Computed values

Task: estimate the PBEsol result for a neutral indium vacancy (site 2 of 2) in AlIn2Sc2N5 [R3m, #160] (supercell of 40 atoms).
Answer: theoretical widest DOS gap near the Fermi level E_F 1.855 eV and theoretical energy separation between the highest filled and lowest empty states 0.000 eV

Q: What does PBEsol give for Al substituting for Sn in Cu2ZnSnS4 [I-42m] (1 in 4)?
A: The theoretical widest DOS gap near the Fermi level E_F is 0.210 eV and the theoretical energy separation between the highest filled and lowest empty states is 0.000 eV.

Q: What does PBEsol give for Li2RbH3 [P-3m1, #164]?
A: The theoretical widest DOS gap near the Fermi level E_F is 2.177 eV and the theoretical energy separation between the highest filled and lowest empty states is 2.177 eV.

Q: What does HSE06 give for sulfur-site arsenic (site 2 of 2) in ordered CdS0.5Se0.5 [P3m1, #156] (12.5% As doping)?
A: The theoretical widest DOS gap near the Fermi level E_F is 1.470 eV and the theoretical energy separation between the highest filled and lowest empty states is 0.000 eV.

Q: What does PBEsol give for a neutral tantalum vacancy in TaAlO4 [P2/c, #13] (supercell of 24 atoms)?
A: The theoretical widest DOS gap near the Fermi level E_F is 3.158 eV and the theoretical energy separation between the highest filled and lowest empty states is 0.000 eV.

Q: What does PBE give for a neutral N vacancy (site 5 of 6) in InGa5N6 [Pm] (24-atom cell)?
A: The theoretical widest DOS gap near the Fermi level E_F is 1.513 eV and the theoretical energy separation between the highest filled and lowest empty states is 0.000 eV.

Q: What does HSEsol give for silicon-site bismuth (site 2 of 2) in alpha-Si3N4 (sublattice concentration 1/12)?
A: The theoretical widest DOS gap near the Fermi level E_F is 2.518 eV and the theoretical energy separation between the highest filled and lowest empty states is 0.000 eV.
Measurements on undoped Si3N4 (P31c) find an optical gap of 5.6 eV (powder, diffuse reflectance edge).

Q: What does PBE give for Si substituting for Ga in GaAl3PAs3 [R3m] (1 in 4) (remark: doubtful: the moment doesn't fit the electron count, so bands are partly filled on this k-mesh)?
A: The theoretical widest DOS gap near the Fermi level E_F is 0.639 eV and the theoretical energy separation between the highest filled and lowest empty states is 0.000 eV.